NaZn₂AlSe₄ (space group I4̄2m) | r2SCAN+rVV10 | electron eff. mass (ab plane): 0.18 m0 | effective electron mass in the c direction: 0.19 m0
Ba₅Bi₂O₉(O₂) (space group C2) | DFT-r2SCAN | effective mass of electrons at an angle of 10° to the crystallographic c axis: 0.82 m0 | me*[010]: 1.2 m0 | me* (10° from a*): 1.6 m0
Mn₂Fe(PO₄)₃ (space group C2/c) | r2SCAN+U | me* (5° from a*): 2.7 m0 | effective mass of electrons at an angle of 5° to the crystallographic c axis: 11 m0 | me*[010]: 14 m0
FeInF₃ (space group I4/mcm) | r2SCAN+U | electron eff. mass (ab plane): 0.36 m0 | effective electron mass in the c direction: 0.74 m0
RbSmS2 (space group R-3m) | r2SCAN+rVV10 | electron eff. mass (ab plane): 0.50 m0 | effective electron mass in the c direction: 0.70 m0
Mg₂CoBr₆ (space group P3̄1m) | r2SCAN+U+rVV10 | electron eff. mass (ab plane): 10 m0
NaYBr4 (space group P2/m) | r2SCAN+rVV10 | me*[010]: 0.43 m0 | me* (5° from a*): 8.8 m0
Rb₂La₂PaS₆ (space group C2/m) | r2SCAN+rVV10 | me* (6° from a*): 2.9 m0 | me*[010]: 3.0 m0 | effective mass of electrons at an angle of 6° to the crystallographic c axis: 5.5 m0
VAs₂O₇ (space group P2₁) | r2SCAN+U | me*[100]: 7.6 m0 | me*[010]: 22 m0
Cs₂AmF₈ (space group I4/mmm) | DFT-r2SCAN | electron eff. mass (ab plane): 27 m0 | effective electron mass in the c direction: 19 m0
Tl₂CdNpS₄ (space group P2/m) | r2SCAN+rVV10 | me*[010]: 3.2 m0 | me*[100]: 8.2 m0
Ba2PO3N (space group Pnma) | DFT-r2SCAN | me*[010]: 0.93 m0 | me*[100]: 2.1 m0 | effective electron mass in the c direction: 3.1 m0
CaSe₂ (space group I4/mcm) | DFT-r2SCAN | electron eff. mass (ab plane): 0.34 m0 | effective electron mass in the c direction: 2.2 m0
C10H18O6 (space group P21/c) | r2SCAN+rVV10 | effective mass of electrons at an angle of 13° to the crystallographic c axis: 0.99 m0 | me* (13° from a*): 1.0 m0 | me*[010]: 3.3 m0
Ag₂Sn₃Se₄ (space group C2/m) | r2SCAN+rVV10 | effective mass of electrons at an angle of 6° to the crystallographic c axis: 0.75 m0 | effective mass of electrons in the plane perpendicular to that direction: 0.17 m0
BaGaAlSe₄ (space group P4/nbm) | r2SCAN+rVV10 | electron eff. mass (ab plane): 0.43 m0 | effective electron mass in the c direction: 0.24 m0
Rb₂LiLuSb₂ (space group Ibam) | r2SCAN+rVV10 | effective electron mass in the c direction: 0.63 m0 | me*[100]: 1.6 m0 | me*[010]: 5.9 m0
K3InBi2 (space group Ibam) | r2SCAN+rVV10 | me*[100]: 0.099 m0 | effective electron mass in the c direction: 0.10 m0 | me*[010]: 0.12 m0
BaNi₂F₆ (space group P3̄1m) | r2SCAN+U | electron eff. mass (ab plane): 13 m0 | effective electron mass in the c direction: 11 m0
C16H16Cl2N2O3 (space group P-1) | r2SCAN+rVV10 | effective electron mass along a direction 7° from [010]: 25 m0
silver bismuth diselenide (space group P3̄m1) | r2SCAN+rVV10 | electron eff. mass (ab plane): 0.14 m0 | effective electron mass in the c direction: 0.82 m0
CsAuPo (space group Pmma) | r2SCAN+rVV10 | me*[100]: 0.20 m0 | me*[010]: 0.61 m0 | effective electron mass in the c direction: 0.80 m0
Zn2SiO5 (space group Imm2) | DFT-r2SCAN | me*[010]: 0.52 m0 | me*[100]: 0.52 m0 | effective electron mass in the c direction: 0.57 m0
zinc monoselenide (space group R3m) | DFT-r2SCAN | electron eff. mass (ab plane): 0.14 m0 | effective electron mass in the c direction: 0.13 m0 [measured: ZnSe (F-43m): electron mass = 0.16 m_e (298 K, density-of-states), electron mass = 0.13 m_e]